* FeSi-type osmium monosilicide: PW91 (remark: doubtful: it includes the strain energy of another functional's geometry) E_form -0.31 eV atom⁻¹; vs experimental value: formation enthalpy = -0.338 eV/atom (298 K)
* ZnS in P42/mnm, (001) surface, 7.6 Å film: PBEsol E_vac − E_VBM 6.16 eV; vs experimental value: ZnS (phase not stated): ionisation energy = 7.6 eV
* KLaTi2O6(100) surface in I-42m, slab thickness = 10.9 Å: PBEsol calculated smallest direct gap 2.430 eV
* alpha-cristobalite silicon(IV) oxide in P41212, neutral Si vacancy, 24-site supercell: LDA net μ_spin per cell 4 μB, maximum local spin moment 0.944 μB
* Sn3S4Se2 in C2/m, sheet, 1 layer: vdW-DF-C09 E_form -0.42 eV atom⁻¹
* barium lithium fluoride (LiBaF3) in Pm-3m, neutral interstitial F, 40-site supercell, all Δμ = 0 relative to the elemental phases: revPBE+D3(BJ) (remark: doubtful: it includes the strain energy of another functional's geometry) energy of formation 1.85 eV
* AuIn in P4/mmm: PBE+rVV10L (remark: doubtful: it includes the strain energy of another functional's geometry) E_form -0.12 eV atom⁻¹; vs experimental value: AuIn (phase not stated): formation enthalpy = -10.8 kcal/mol (298.15 K)
* Ta2NbWMo2 in Cmm2, Sn substituting for Nb, 1 in 4: PET-MAD-S 1.6 (machine-learned potential) substitution energy E_sub 0.66 eV
* Ta2NbC3 in P-3m1, (10-10) surface, 10.9 Å film: BLYP density of electronic states g(E) within roughly 0.2 eV on either side of the Fermi level 0.440 states/eV per atom
* Sn4SiGe3 in P3m1, neutral Si vacancy, 32-atom cell, from the pure elements: PET-MAD-S 1.6 (machine-learned potential) energy of formation 0.28 eV
* BeCdSeTe in P3m1: LDA calculated widest DOS gap near the Fermi level E_F 1.008 eV, calculated E_gap (HOMO-LUMO) 1.008 eV
* ordered Ta0.5Nb0.5C in P-6m2: PBE cell length a 3.111 angstrom, lattice constant c 5.358 angstrom
* HfVSi4 in Amm2: PBE cell length a 3.605 angstrom, lattice parameter b 3.567 angstrom, lattice constant c 13.80 angstrom, theoretical density 6.399 g/cc, nearest-neighbor distance averaged over all atoms 2.521 angstrom, closest atom–atom distance 2.401 angstrom
* rhombohedral boron nitride, 2D form, 1-layer slab: vdW-DF2 cleavage energy E_cl 0.40 J/m²
* fcc iridium, substitutional Cu impurity, 1 out of 27: revPBE (remark: doubtful: it includes the strain energy of another functional's geometry) substitution energy E_sub 0.79 eV
* 2H ε-gallium monoselenide, 2D form, 4-layer: PBE+D3(BJ) E_vac − E_VBM 5.17 eV; vs experimental value: GaSe (P-6m2): ionisation energy = 5.4 eV (ultraviolet photoemission in ultrahigh vacuum)